At the PBEsol+D3 level, In2Ga2AsPSb2 (P2) (SL with (m, n) = (1, 1)) (remark: doubtful: it includes the strain energy of another functional's geometry) shows an E_form of -0.13 eV/atom. At the r²SCAN level, V2Ru3Ir3 (R-3m) (SL with (m, n) = (1, 1)) shows a density of 14.96 g cm⁻³, a mean nearest-neighbor separation of 2.679 angstrom, an a-axis lattice constant of 5.357 angstrom, a cell parameter along the c axis of 13.16 angstrom, a mean separation ⟨d⟩ between iridium and its 12 closest neighbors of 2.681 angstrom and a mean separation ⟨d⟩ between ruthenium and its 12 closest neighbors of 2.681 angstrom. According to mBEEF, Ti3Te2Se (R32) (remark: doubtful: it includes the strain energy of another functional's geometry) has an E_form of -0.78 eV/atom. According to rSCAN, La2ZrTiSi2 (P-4m2) (remark: doubtful: it includes the strain energy of another functional's geometry) has an E_form of -0.63 eV/atom. At the BLYP level, NiPtCu6 (I4mm) (SL with (m, n) = (1, 1)) shows a near-Fermi-level density of states (DOS, window half-width ≈ 0.4 eV) of 0.388 states/eV per atom. At the GGA-PBEsol level, Au5Sn (R32) shows an average volume per atom of 17.9 Å3/atom. Experiment gives Au5Sn (R32) a volume of 17.88 Å³/atom (diffraction). At the rev-vdW-DF2 level, argentic fluoride (Immm) shows an average volume per atom of 14.4 Å3/atom. Experimentally, AgF2 (Pbca) has a volume of 13.80 Å³/atom (diffraction). At the r²SCAN level, BaPbTi2O6 (P4mm) (SL with (m, n) = (2, 2)) shows a calculated energy gap of 1.96 eV. At the LDA level, CaCu2O3 (Pmmn) (remark: doubtful: it includes the strain energy of another functional's geometry) shows an E_form of -1.57 eV/atom. At the MACE-MPA-0 (machine-learned potential) level, SnPbSb2O4ICl (Amm2) (SL with (m, n) = (1, 1)) shows an average volume per atom of 21.3 Å3/atom. At the B1WC level, cubic indium mononitride shows a calculated energy gap of 0.56 eV. Experimentally, it has a band gap of 0.61 eV (zincblende, direct). At the GGA-PBEsol level, Sc2AuCd (P4/mmm) shows a near-Fermi-level density of states (DOS, window half-width ≈ 0.4 eV) of 0.924 states/eV per atom. At the MN15-L level, NaLiTiCrSe4 (P2/m) (SL with (m, n) = (1, 1)) (remark: doubtful) shows a near-Fermi-level density of states (DOS, window half-width ≈ 0.4 eV) of 0.389 states/eV per atom, a near-EF spin polarization of -36.18 % and a maximum site-projected spin moment of 3.484 μ_B. At the LDA level, ordered Fe3Si0.5Ge0.5 (Pm-3) (SL with (m, n) = (1, 1)) shows an average volume per atom of 10.8 Å3/atom. According to HSEsol, TiGeO4 (P-421m) (SL with (m, n) = (2, 2)) has an E_onset (α = 10 μm⁻¹) of 4.479 eV, an optical reflectivity at a wavelength of 589 nm of 15.05 %, a n at 589 nm of 2.268, a k at 589 nm of 0.000, a n at 193 nm of 1.795 and a k at 193 nm of 0.939. According to r2SCAN+D3(BJ), a sheet of HfSSe (two layers, turned 180°, Se over S) has an a-axis lattice constant of 3.685 angstrom, a mean nearest-neighbor separation of 2.579 angstrom, a distance between the outermost atomic planes of 9.606 angstrom and a centre-to-centre interlayer spacing of 6.622 angstrom.